DFT results

- Cd$_{2}$ScGe in No. 123: LDA density of states N(E) averaged over approximately E$_{F}$ ± 0.2 eV 0.361 states/eV per atom, Voigt–Reuss–Hill shear modulus 40.76 GPa, VRH Young's modulus 105.6 GPa, C$_{11}$ 144.5 GPa, C$_{12}$ 77.12 GPa, C$_{13}$ 57.14 GPa
- Sc$_{2}$GeO$_{5}$ in No. 36: MACE-MPA-0 (machine-learned potential) atomic volume 12 Å^3/atom; vs experimental value: Sc2GeO5 (C2/c): volume = 12.69 Å³/atom (diffraction)
- CaSc2TiO6 in R-3: BLYP computed lowest direct bandgap 3.442 eV
- In$_{2}$AlGaSe$_{4}$ in No. 121: r²SCAN+SOC formation energy -0.7 eV/atom
- Mg4CdTe5 in R3m: PBEsol hole conductivity effective mass (directional harmonic mean) 0.361 m0, Voigt–Reuss–Hill shear modulus 12.09 GPa, VRH Young's modulus 32.74 GPa, C$_{11}$ 57.26 GPa, C$_{12}$ 29.56 GPa
- L12 Ni$_{3}$In, -2.4% axial strain in the [001] direction: r²SCAN+SOC net magnetic moment μ 0.2 μB/atom
- Cu$_{5}$Ga in No. 65: MACE-MPA-0 (machine-learned potential) formation energy -0.1 eV/atom
- KAlSi in No. 187: GAM bulk modulus B 34 GPa
- Hf$_{3}$Zr$_{3}$AuSn in No. 146: PBEsol bulk modulus B 125 GPa
- B7NAs6 in R3: PET-OMat-S (machine-learned potential) min. optical phonon freq. at Γ (imag. as negative) 189.9 cm^-1
- VB$_{3}$ in No. 166: PET-OMat-S (machine-learned potential) (remark: without LO-TO splitting) highest-frequency Γ mode without LO–TO splitting 953 cm^-1
- In$_{3}$ScO$_{6}$ in No. 148, keeping the Y$_{3}$ScO$_{6}$ lattice: evGW0@r²SCAN computed lowest direct bandgap 2.879 eV
- Sb$_{2}$Se$_{3}$S in No. 8: rVV10 bulk modulus B 26 GPa
- ZnAlNO in No. 26: r²SCAN a 3.146 Å, length of lattice vector b 5.514 Å, lattice constant c 5.085 Å, mass per unit volume 4.607 g/cm^3, average nearest-neighbor distance ⟨d$_{NN}$⟩ 1.863 Å
- Cd$_{4}$HgS$_{4}$Te in No. 44, under biaxial strain of +1% in the (001) plane: PET-OMat-S (machine-learned potential) atomic volume 28 Å^3/atom
- dicobalt nitride in No. 58: LDA atomic volume 9 Å^3/atom; vs experimental value: volume = 9.52 Å³/atom (diffraction)
- Sr$_{4}$MgTe$_{5}$ in No. 139: PET-OMat-S (machine-learned potential) (remark: without LO-TO splitting) highest-frequency Γ mode without LO–TO splitting 185 cm^-1
- Sc$_{2}$InGaO$_{6}$ in No. 164: PBEsol (remark: without LO-TO splitting) highest-frequency Γ mode without LO–TO splitting 652 cm^-1
- Ge$_{2}$Sn$_{4}$SiC in No. 38: r²SCAN+SOC (remark: doubtful: the cell and its end members may not have kept one structure) formation energy referenced to the Amm2 phases of Ge$_{2}$Si$_{5}$C and Ge$_{2}$Sn$_{5}$C 8.286 meV/atom
- Ca$_{2}$In$_{3}$Sn in No. 8: AM05 density of states N(E) averaged over approximately E$_{F}$ ± 0.2 eV 0.400 states/eV per atom
- AuCu in No. 221: r²SCAN density of states N(E) averaged over approximately E$_{F}$ ± 0.2 eV 0.274 states/eV per atom, average Fermi velocity 13.03 10⁵ m/s, relative energy E$_{rel}$ (reference: I41/amd structure) -13.84 meV/atom
- V$_{2}$MoRu in No. 123: MACE-MPA-0 (machine-learned potential) bulk modulus B 265 GPa
- La4P3Se in I4/mmm, on the lattice of Y4P3Se: optB86b-vdW computed E$_{g}$ 0.0 eV
- Ca4Mg4SeSTe6 in No. 6: r²SCAN (remark: doubtful: the cell and its end members may not have kept one structure) formation energy referenced to the Pm phases of Mg$_{8}$SeSTe$_{6}$ and Ca$_{8}$SeSTe$_{6}$ 36.88 meV/atom